Calculated properties

CuBr (P63mc), at 3 GPa; GLLB-SC; calculated band gap E_g 2.33 eV; vs lab value: CuBr (F-43m) at ambient pressure: band gap = 3.07 eV (1.6 K)
ZnCuSrGe2 (I-4m2); HSE; calculated band gap E_g 0.00 eV
CuRh3Cr2 (P4/mmm); DFT-LDA; calculated band gap E_g 0.00 eV
CdAgPS4 (I-4), cell parameters taken from NaCdPS4; HSE; calculated band gap E_g 2.76 eV
Pb3O4 (Pbam), at 9 GPa; HISS; calculated band gap E_g 1.95 eV; vs lab value: Pb3O4 (red lead, P42/mbc) at ambient pressure: band gap = 2.14 eV
NiCoIr5Fe3 (Pm); PBEsol+DMFT; calculated band gap E_g 0.00 eV
MoMgBa2O6 (P4/mmm), P4/mmm configuration, 67% heteroatomic pairs; HSE; calculated band gap E_g 1.93 eV; vs lab value: MoMgBa2O6 (Fm-3m): band gap = 2.7 eV (powder, diffuse reflectance)
Y6As5S (C2/m), +2% equibiaxial strain in (001); GGA-PBEsol; calculated band gap E_g 0.00 eV